Zr$_4$Nb$_2$CN$_5$ in Pm, monoclinic, +2% (100) biaxial strain, out-of-plane dimension fixed
functional: DFT-PBEsol
average nearest-neighbor distance ⟨d$_{NN}$⟩: 2.249 Å
min. Nb–1NN distance: 2.220 Å
maximum first-shell Nb–neighbour separation r$_{max}$: 2.311 Å

zinc-blende SnGe, external pressure of 4.5 GPa
functional: DFT-PBE
remark: without LO-TO splitting
ω$_{max}$(Γ): 243 cm⁻¹

PbSnZr$_2$O$_6$ in P4/mmm, tetragonal
functional: DFT-PBEsol
lowest optical-branch frequency at the BZ center (negative for an imaginary mode): -167.5 cm⁻¹

AgSbSe$_2$ (silver antimony selenide) in P4/mmm, tetragonal, +0.75% [110] uniaxial strain
functional: DFT-r2SCAN
average transverse strain: -0.162 %

rutile-type iridium oxide
functional: WC
near-Fermi-level density of states (DOS, window half-width ≈ 0.2 eV): 0.479 states/eV per atom

CoFeB in Ima2, orthorhombic, -1.6% equibiaxial strain in (001)
functional: DFT-PBEsol
maximum first-shell B–neighbour separation r$_{max}$: 2.130 Å
lattice strain perpendicular to the (001) planes: 1.412 %

gamma-gallium selenide in R3m, rhombohedral, +2% equibiaxial strain in (0001)
functional: PBE+D3(BJ)
V/N: 25 A^3/atom
experimental value: unstrained GaSe (P63/mmc): volume = 24.24 Å³/atom (diffraction)

ZnSc$_2$S$_4$, free-standing 2D crystal, in the unit cell of ZnAl$_2$S$_4$
functional: DFT-PBE
near-Fermi-level density of states (DOS, window half-width ≈ 0.2 eV): 0.343 states/eV per atom

Co$_3$Pt$_2$Ni$_3$ in P$\bar{4}$m2, tetragonal
functional: DFT-PBEsol
near-Fermi-level density of states (DOS, window half-width ≈ 0.2 eV): 1.257 states/eV per atom
spin polarization P close to the Fermi level: -64.17 %
largest local magnetic moment (spin contribution): 1.766 μB

KRbCu$_2$O$_3$ in R$\bar{3}$m, rhombohedral
functional: DFT-PBE
V/N: 25 A^3/atom

Na2F in P-3m1
functional: DFT (LDA)
V/N: 18 A^3/atom

In$_3$GaN$_4$ in Cm, monoclinic
functional: DFT-PBE
V/N: 15 A^3/atom